DFT results

PBEsol+DMFT run on orthorhombic FeLaO3 in No. 74 finished: calculated VBM–CBM gap = 2.6 eV
SevenNet-l3i5 (machine-learned potential) run on Nb4CrCN4 in I4mm finished: volume = 11 Å³/atom
GGA-PBEsol run on monoclinic Ga2ZnAg2S5 in No. 8, -1.5% equibiaxial strain in (001) finished: effective mass of electrons = 0.14 mₑ
r²SCAN run on trigonal Sn4CuAu2Co in No. 156 finished: lattice parameter along the a axis = 4.140 Å, unit-cell edge length c = 10.79 Å, theoretical density = 10.28 g/cm3, average nearest-neighbor distance ⟨d_NN⟩ = 2.629 Å
HSEsol run on half-Heusler BiNiEr in No. 216 finished: volume = 21 Å³/atom
OFR2 run on InSe in I4/mmm, +1% biaxial strain in the (001) plane finished: mean density of states in a window of roughly ±0.2 eV centred on E_F = 0.087 states/eV per atom, E(ε) − E(0) = 1.522 meV atom⁻¹, mean in-plane stress (negative in compression) = 1.169 GPa
HSE06 run on Ta2NbGe3C6 in P3m1 finished: mean density of states in a window of roughly ±0.4 eV centred on E_F = 0.214 states/eV per atom
HSE12s run on cubic Cu7W in No. 225 finished: wavenumber of the lowest-lying optical phonon at the Brillouin zone centre (negative if imaginary) = 43.01 cm^-1
AM05 run on rhombohedral NiTi3S6 in No. 148, -0.8% equibiaxial strain in (0001) finished: volume = 16 Å³/atom; vs experiment: unstrained NiTi3S6 (R-3): volume 16.95 Å³/atom (diffraction)
SevenNet-0 (machine-learned potential) run on orthorhombic Zn2CaO3 in No. 71 finished: G_VRH = 47.36 GPa, Hill-averaged Young's modulus = 125.9 GPa, Hill-averaged Poisson ratio = 0.329, polycrystalline longitudinal elastic wave velocity v_l = 6.041 km/s, transverse elastic wave velocity in the polycrystal = 3.047 km/s, Debye temperature derived from elastic moduli = 445.8 K
HSE06 run on cubic CoIrMnGe in No. 216 finished: wavenumber of the lowest-lying optical phonon at the Brillouin zone centre (negative if imaginary) = 177.0 cm^-1
rVV10 run on cubic InRu2Pa in No. 225, ε_biax = +1.6% in the (001) plane, all other strains zero (remark: doubtful: the average over energy may be far from the value at the Fermi level itself, and can even change the other way) finished: mean density of states in a window of roughly ±0.2 eV centred on E_F = 1.042 states/eV per atom, average electron speed at the Fermi level = 1.307 10⁵ m/s
HSE06 run on orthorhombic LuYSi2 in No. 38 finished: formation energy from the elements = -0.9 eV/atom
GGA-PBEsol run on Fr3RbK2Bi2 in P3m1 finished: formation energy from the elements = -0.3 eV/atom
MS-B86bl run on orthorhombic Sc8AsPS4 in No. 38 finished: mean density of states in a window of roughly ±0.4 eV centred on E_F = 0.547 states/eV per atom
QSGW run on monoclinic Al2SeSCl2 in No. 6, -1.2% axial strain in the [010] direction finished: strong-absorption edge at α = 10 × 10⁴ cm⁻¹ = 6.870 eV, 589 nm reflectivity = 9.436 %, RI at 589 nm = 1.887, optical constant k at λ = 589 nm = 0.000, RI at 193 nm = 2.394, optical constant k at λ = 193 nm = 0.010